DFT results

BaFe2(SeO3)4 (P2/c), (001) surface, ending in O (out of SeO) over half a plane of Ba, Se (out of SeO) and O
functional: r²SCAN+U
γ$_{surf}$: 0.60 J/m^2

HfTaFe$_{4}$ (#216), (110) face, outermost layer half a layer of Fe, subsurface HfTaFe$_{2}$
functional: r²SCAN
mean E$_{surf}$: 2.83 J/m^2
mean surface stress (f$_{xx}$ + f$_{yy}$)/2 (tension positive): 2.0 N/m

rock-salt SrTe (#225), (110) face, outermost layer SrTe, subsurface SrTe, from the bulk band edges
functional: r²SCAN+rVV10
CBM depth below vacuum: 2.66 eV
experiment: SrTe (Fm-3m): electron affinity = 2.4 eV (temperature dependence of conductivity and thermionic emission)

AgNiSbS$_{3}$ (#19), Sb antisite on the Ni site, in the growth that favours it most
functional: r²SCAN with HSE06 band edges
remark: further charges may be stable
formation energy at the VBM for charge state +1: -0.32 eV

Ca$_{0.125}$Sr$_{0.875}$SiO$_{3}$ (#2), random-alloy phase
functional: r²SCAN
E$_{mix}$: 1.5 meV per atom
interaction parameter Ω: 0.068 eV per shared site
density: 3.75 g/cm³
deviation from Vegard's law, (V − V$_{Vegard}$)/V$_{Vegard}$: 0.0 %

Ba$_{6}$Te$_{3}$SeS$_{2}$ (#12), N at the Te position, site 4g at 0 0.34 0
functional: r²SCAN+rVV10 with HSE06 band edges
transition level ε(+1/0) measured from the VBM: 0.54 eV
transition level ε(+1/0) measured down from the CBM: 1.81 eV
transition level ε(0/-1) measured from the VBM: 1.33 eV
transition level ε(0/-1) measured down from the CBM: 1.02 eV

U$_{3}$Ni$_{3}$Sn$_{4}$ (#220), neutral Ni monovacancy, Ni-rich
functional: r²SCAN
unrelaxed defect formation energy: 1.07 eV
ΔM$_{tot}$: 0.3 μ_B

Al2Mo3O12 (Pbcn), N on O's site, site 8d at 0.02 0.18 0.42
functional: r²SCAN with HSE06 band edges
PL band width W(300 K) for electron capture by the 0 state: 0.71 eV

Ti$_{7}$SiN$_{8}$ (#225), (111) face, outermost layer N, subsurface N (out of 3 N) and Ti$_{3}$Si and, on the other side, outermost layer 2 N (out of 3 N), subsurface 4 Ti
functional: r²SCAN
mean E$_{surf}$: 2.54 J/m^2
mean surface stress (f$_{xx}$ + f$_{yy}$)/2 (tension positive): 0.2 N/m

Cu3Au-type TaIr$_{3}$, (111) face, outermost layer TaIr$_{3}$, subsurface TaIr$_{3}$
functional: r²SCAN
mean of the two principal surface stresses (tension positive): 3.3 N/m

rhombohedral CdSnO$_{3}$, (0001) face, outermost layer Cd, subsurface 3 O, from the bulk band edges
functional: HSE06
ionization potential (IP): 7.11 eV

half-Heusler ZrPtSn, (111) face, outermost layer Sn, subsurface Pt, from the bulk band edges
functional: HSE06
CBM depth below vacuum: 3.38 eV